Calculated properties

Q: What does hybrid DFT (HSE06) give for MgNi3CoMnO7 in C2/m?
A: The theoretical VBM–CBM gap is 2.38 eV.

In experiments on Al0.40In0.60N (alloy, P63mc), the optical gap is 2.3 eV (film, 298 K, apparent gap, high residual carrier concentration, optical transmittance).
Task: estimate the DFT (r2SCAN) result for In3Al2N5 in P21.
Answer: theoretical VBM–CBM gap 1.59 eV

Q: What does DFT (r2SCAN) give for ZnGa2S4 (zinc thiogallate) in Imma?
A: The theoretical VBM–CBM gap is 0.06 eV.

Q: What does DFT (r2SCAN) give for Sr2Lu2O5 in P2/c?
A: The theoretical VBM–CBM gap is 4.27 eV.

Task: estimate the hybrid DFT (HSE06) result for Ca2SiO4 (dicalcium silicate) in Fd-3m.
Answer: theoretical VBM–CBM gap 4.03 eV

Q: What does hybrid DFT (HSE06) give for Tl4Os3TaO12 in C2?
A: The theoretical VBM–CBM gap is 0.05 eV.

Q: What does hybrid DFT (HSE06) give for Fe13Zr2O20 in I-4?
A: The theoretical VBM–CBM gap is 1.33 eV.

In the lab, BiNbO4 (P-1) shows an optical gap of 3.36 eV (at an unstated temperature, by diffuse reflectance, on a polycrystal).
Task: estimate the hybrid DFT (HSE06) result for triclinic bismuth niobate.
Answer: theoretical VBM–CBM gap 3.85 eV

Task: estimate the r2SCAN+U result for Fe21Ti9O40 in P1.
Answer: theoretical VBM–CBM gap 1.09 eV

In the lab, LaNbO4 (C2/c) shows an optical gap of 4.35 eV (from a fit that allows for excitons, at an unstated temperature, by diffuse reflectance, on a powder).
Q: What does hybrid DFT (HSE06) give for fergusonite lanthanum niobate in C2/c?
A: The theoretical VBM–CBM gap is 5.36 eV.

Task: estimate the hybrid DFT (HSE06) result for CdCr2S3 in Cc.
Answer: theoretical VBM–CBM gap 0.55 eV

Task: estimate the DFT (r2SCAN) result for NaCaFe2Te4 in P2/m (remark: without spin-orbit coupling).
Answer: theoretical VBM–CBM gap 0.07 eV

Task: estimate the hybrid DFT (HSE06) result for Sr3Bi2O in Cmcm.
Answer: theoretical VBM–CBM gap 0.00 eV

Task: estimate the r2SCAN+rVV10 result for AgAsSe3 in P21.
Answer: theoretical VBM–CBM gap 1.14 eV

Q: What does hybrid DFT (HSE06) give for ZrOS (zirconium oxysulfide) in P-62m?
A: The theoretical VBM–CBM gap is 1.32 eV.

Q: What does DFT (r2SCAN) give for Ca3TiO5 in Immm (spin polarisation off)?
A: The theoretical VBM–CBM gap is 3.06 eV.